DFT results

Formula & Symmetry & System & expt. & Theory & Remark & Ionization energy [eV] \\
\hline
SnGeSe₄ & - & ultrathin sheet & - & PW91 & - & 5.77 \\
silica & - & (101̄0)-oriented film, approximately 7 Å thick & - & DFT (PBEsol) & - & 7.41 \\
ZrSSe & P3̄m1 & ultrathin sheet, 1 ML & - & DFT-LDA & doubtful & 5.87 \\
(1 0 0) anatase titanium dioxide surface & - & slab thickness = 3.8 Å & TiO2 (anatase, I41/amd): ionisation energy = 7.3 eV (valence band maximum relative to vacuum) & DFT (PBEsol) & - & 7.45 \\
(1 0 0) SnSi₂Ge₃ surface & I4̄m2 & 4.0 Å layer with hydrogen surface passivation & - & DFT (PBE) & - & 4.64 \\
Cd2AsCl & P3m1 & (11-20) surface, 4.4 Å film & - & WC & - & 5.58 \\
(0 0 1) orthorhombic CsAgCl₂ surface & - & slab thickness = 11.6 Å & - & DFT (PBE) & - & 5.48 \\
(1 0 0) HgZn₂S₂Se surface & Imm2 & slab thickness = 5.9 Å & - & HSE06@PBE & - & 6.41 \\
Mo₂SeTe₃ & P2₁/m & ultrathin sheet, 2 monolayers & - & DFT-LDA & - & 4.68 \\
zinc thiogallate & - & (101)-oriented film, ≈9-Å-thick layer, indices in the ordered crystal's lattice basis & - & DFT-LDA & - & 6.46 \\
(101̄0) wurtzite zinc oxide surface & P6₃mc & slab thickness = 14.2 Å & ionisation energy = 8 eV ((10-10) face) & DFT (PBE) & - & 5.79 \\
In4TeSe2S & Cm & sheet, 1 layer & - & HSE06@PBE & doubtful & 5.96 \\